Simulation summary

* Pb5S4Se (I4/mmm): hybrid DFT (HSE06) calculated band gap 0.6 eV
* SrPbHfTiO6 (Pmmm): DFT-PBE calculated band gap 2.3 eV
* (110) GeSiO4 surface (C2221), 15.0-Å-thick slab: WC calculated band gap 3.9 eV
* Sc2O3 (R-3): DFT-PBE calculated band gap 4.2 eV [observed: Sc2O3 (cubic, Ia-3): band gap = 6.0 eV]
* AlH3 (Pnnm), (010) surface, 11.0 Å film: HSE06@PBE calculated band gap 4.0 eV [observed: bulk AlH3 (R-3c): optical gap = 3.72 eV (powder, UV-vis diffuse reflectance absorption edge)]
* Sn4GeS3Te2 (R3m), (010) surface, 8.3 Å film: hybrid DFT (HSE06) calculated band gap 1.2 eV
* (100) AlGa2AsSb2 surface (I-4m2), 5.3-Å-thick slab: PBE+D3(BJ) calculated band gap 0.0 eV
* Ga2CuSiN4 (P-6m2): DFT-PBE calculated band gap 0.0 eV